Simulation summary

GGA-PBEsol run on rhombohedral Co3InPbS2 [R-3m, #166], -4.5% (0001) biaxial strain, out-of-plane dimension fixed finished: energy relative to the unstrained cell = 67.69 meV/atom, mean in-plane stress, positive in tension = -17.44 GPa
rev-vdW-DF2 run on hexagonal TiWN2 [P-6m2, #187], (0001)-plane biaxial strain: +1% (remark: doubtful: the average over energy may be far from the value at the Fermi level itself, and can even change the other way) finished: density of states within about 0.2 eV of the Fermi level = 0.479 states/eV per atom
PET-OMat-S (machine-learned potential) run on Ge3SSeTe [Imm2] finished: formation energy = -0.1 eV/atom
GLLB-SC run on hexagonal boron nitride finished: calculated smallest direct gap = 6.395 eV [measured: BN (hexagonal (h-BN), P63/mmc): smallest direct gap = 6.4 eV (film, 300 K, photocurrent spectroscopy)]
r²SCAN run on rock-salt MgS [Fm-3m] finished: shear modulus (Hill average) = 58.45 GPa, Young's modulus (Hill average) = 142.8 GPa, elastic constant C11 = 158.2 GPa, elastic constant C12 = 49.09 GPa, elastic constant C44 = 61.20 GPa
DFT-LDA run on hexagonal V3Pb [P6_3/mmc, #194], (0001)-plane biaxial strain: -1% finished: density of states within about 0.2 eV of the Fermi level = 1.434 states/eV per atom
GGA-PBEsol run on orthorhombic FeSeS [Pmn2_1, #31], (100)-plane biaxial strain: +2.4% (remark: without LO-TO splitting) finished: highest zone-center phonon = 380 cm-1
GGA-PBEsol run on tetragonal KNbO2S [P4mm, #99] (remark: doubtful) finished: hole mass (harmonic mean over directions) = 1.336 m_e
HSE06@PBE run on Li3As [P63/mmc] finished: calculated band gap = 1.2 eV
GGA-PBEsol run on Bi3SbTe6, nanosheet finished: lattice constant a = 4.307 Å, lattice constant b = 7.478 Å, mean distance to the nearest neighbour = 3.037 Å, height between the outermost atoms = 7.483 Å, shortest distance from Sb to its first shell of neighbours = 2.943 Å, longest distance from Sb to its first shell of neighbours = 3.187 Å
GGA-PBEsol run on orthorhombic Ti2VC3 [Immm, #71], (100)-plane biaxial strain: -0.5% finished: lattice constant a = 2.998 Å, lattice constant b = 4.211 Å, lattice constant c = 8.942 Å, density = 5.376 g/cm³, mean distance to the nearest neighbour = 2.097 Å, shortest distance from Ti to its first shell of neighbours = 2.106 Å
vdW-DF-C09 run on wurtzite indium(III) arsenide [P6_3mc, #186] finished: bulk modulus = 55 GPa [measured: InAs (cubic, F-43m): bulk modulus = 58 GPa]